DFT results

ordered PbS0.25Se0.75 [#25]; r2SCAN+rVV10; a-axis length: 4.309 Å; cell parameter along the b axis: 12.22 Å; length of lattice vector c: 4.319 Å; crystal density: 8.015 g/cm³; mean NN distance: 3.002 Å
Ga4Al2SbPAs4 [#5]; GGA-PBEsol; a-axis length: 5.713 Å; cell parameter along the b axis: 17.08 Å; length of lattice vector c: 5.715 Å; crystal density: 4.678 g/cm³; mean NN distance: 2.445 Å; β (conventional cell): 90.01 degrees
Re3Co5 [Pmm2], -2.4% biaxial strain in the (010) plane; GGA-PBEsol; a-axis length: 2.546 Å; cell parameter along the b axis: 4.204 Å; length of lattice vector c: 8.697 Å; crystal density: 15.22 g/cm³; mean NN distance: 2.436 Å; shortest Re–X distance (X in the first shell): 2.461 Å
ordered Ta0.5Nb1.5VC3 [#12], -0.8% uniaxial strain along [010]; GGA-PBEsol; a-axis length: 10.21 Å; cell parameter along the b axis: 3.059 Å; length of lattice vector c: 8.707 Å; crystal density: 8.546 g/cm³; mean NN distance: 2.133 Å; shortest Nb–X distance (X in the first shell): 2.175 Å
TiHf3C3N [#160]; GGA-PBE; a-axis length: 3.228 Å; length of lattice vector c: 31.38 Å; crystal density: 11.14 g/cm³; mean NN distance: 2.249 Å; shortest Ti–X distance (X in the first shell): 2.215 Å; longest Ti–neighbour distance in the first coordination sphere: 2.258 Å
SrAl2Si2 [#164]; r²SCAN; a-axis length: 4.188 Å; length of lattice vector c: 7.442 Å; crystal density: 2.905 g/cm³; mean NN distance: 2.657 Å; vs experiment: a = 4.183, c = 7.41 Å (single crystal, 90 K, single-crystal diffraction)
Mn3Co6Ga2Ge [#164], -4.5% uniaxial strain along [11-20]; GGA-PBE; a-axis length: 4.070 Å; length of lattice vector c: 9.990 Å; crystal density: 8.781 g/cm³; mean NN distance: 2.426 Å; shortest Ge–X distance (X in the first shell): 2.421 Å; longest Ge–neighbour distance in the first coordination sphere: 2.498 Å
WMo2 [#12]; r²SCAN; a-axis length: 9.475 Å; cell parameter along the b axis: 4.461 Å; length of lattice vector c: 5.469 Å; crystal density: 13.22 g/cm³; mean NN distance: 2.731 Å; β (conventional cell): 125.2 degrees